Formula	Space group	Case	Theory	Remark	Result	lab value
In3Ag2Co2Sb3	P3m1	-2.4% uniaxial strain along [1-100]	rev-vdW-DF2	-	volume 22.0 Å^3/atom	-
AlB2-type MnB2	-	-	r²SCAN+SOC	not the ground state	density of states within about 0.2 eV of the Fermi energy 0.407 states/eV per atom; highest spin moment of any atom 2.925 μB; maximum on-site orbital magnetic moment (absolute value) 0.005 μB	ordered moment 2.6 μB (powder, for Mn, neutron diffraction)
CrPt4	I4/m	on the lattice of CrRh4	r²SCAN	-	mean nearest-neighbour (NN) spacing 2.653 Å; average distance from the Pt site to its 12 nearest neighbors 2.689 Å	-
TaNb2Co2Al7	Cm	+0.75% uniaxial strain along [010]	r²SCAN	-	unit-cell parameter a 13.46 Å; b 5.446 Å; unit-cell parameter c 4.888 Å; theoretical density 6.251 g/cm^3; mean nearest-neighbour (NN) spacing 2.633 Å; min. Ta–1NN distance 2.651 Å	-
Ag2CoGeSe4	Pmn21	-	HSE	not the ground state	volume 25.0 Å^3/atom	-
Cd4MgHgSe4Te2	Pmm2	-	HSE	-	calculated energy gap 1.12 eV	-
Zr4Ir2Co	R-3m	+2% biaxial strain in the (0001) plane, other dimensions held	GGA-PBEsol	-	mean nearest-neighbour (NN) spacing 2.769 Å; min. Ir–1NN distance 2.763 Å; longest Ir–X distance (X = first-shell neighbor) 2.842 Å	-
PuSi3	Pm-3m	-	PBEsol+SOC	not the ground state; doubtful	net magnetization 0.78 μ_B/atom	-
CaBiSe2Br	C2/m	-0.75% biaxial strain in the (001) plane	GGA-PBEsol	-	volume 29.2 Å^3/atom	-
Be3N2	P63/mmc	+3% biaxial strain in the (0001) plane, other dimensions held	rSCAN	-	electron effective mass m* 0.35 m₀	-
Pt6InAl	P4/mmm	-	SG4	-	calculated energy gap 0.00 eV	-
GaSb	Pa-3	-	GGA-PBEsol	-	bulk modulus B0 52 GPa	GaSb (F-43m): bulk modulus 56.5 GPa